Calculations on MgCr2O4 (Fd-3m) with r2SCAN yield a volume of 10.4 Å³/atom. As measured, it has a volume of 10.33 Å³/atom (diffraction).
Calculations on 211 MAX phase AlTi$_2$C with r2SCAN-L yield a volume of 13.8 Å³/atom.
Calculations on AuAgTe$_4$ (P2/c) with revPBE yield a bulk modulus of 20 GPa. Experimentally, it has a bulk modulus of 41.1 GPa (low-pressure monoclinic P2/c, single crystal, 300 K, high-pressure XRD).
With HSEsol, we obtain for MnCuO$_2$ (C2/m) a volume of 11.2 Å³/atom. In experiments on it, the volume is 11.38 Å³/atom (diffraction).
With PBE0, we obtain for rutile TiO2 (P42/mnm) an elastic constant C33 of 543 GPa, an elastic constant C44 of 133 GPa and an elastic constant C66 of 244 GPa. When it is measured, the C33 is 484 GPa (rutile, single crystal, 298 K, adiabatic), the C44 is 125 GPa (rutile, single crystal, 293 K) and the C66 is 194.77 GPa (rutile, single crystal, 298 K).
With HSE06+D3, we obtain for CoP2 (P21/c) an energy of formation of -0.57 eV/atom.
With B3LYP, we obtain for LiH$_3$Se$_2$O$_6$ (Pc) (remark: it relaxed far from the starting structure) a lattice constant a of 5.551 Å, a lattice constant b of 8.949 Å, a lattice constant c of 7.224 Å and a cell angle β of 123.39 degrees.
Calculations on CdNa$_2$Ge$_2$S$_6$ (Cc) (r²SCAN-relaxed geometry) with LC-ωPBE yield a calculated band gap of 8.48 eV.
With r2SCAN, we obtain for ulexite (NaCaB$_5$O$_6$(OH)$_6$·5H$_2$O) a cohesive energy of 4.70 eV per atom.
With revPBE+D3, we obtain for NiYGe$_3$ (Cmmm) an energy of formation of -0.67 eV/atom.
With SCAN, we obtain for Cr3Ir (Pm-3n) a volume of 12.7 Å³/atom. In experiments on it, the volume is 12.71 Å³/atom (diffraction).
Calculations on Fe$_2$As (P4/nmm) with vdW-DF2 yield a longitudinal speed of sound of 3.86 km/s, a transverse speed of sound of 1.81 km/s and a Debye temperature of 241 K. Experimentally, it has a Debye temperature of 296 K (polycrystal, calorimetric, low-temperature specific heat).
Calculations on BaHgS2 (Pmc21) (on the r2SCAN+rVV10 structure) with r2SCANh yield a calculated band gap of 1.98 eV.
With PBE0, we obtain for SnAg$_2$BaS$_4$ (I222) a volume of 25.6 Å³/atom. When it is measured, the volume is 24.78 Å³/atom (diffraction).
With r2SCANh, we obtain for AuEuSb (P6$_3$/mmc) a spin moment of Eu of 6.95 μB.
Calculations on TlCl (Pm$\bar{3}$m) with r2SCAN yield an energy of formation of -1.17 eV/atom. In the lab, it shows a formation enthalpy of -204 kJ/mol (CsCl type).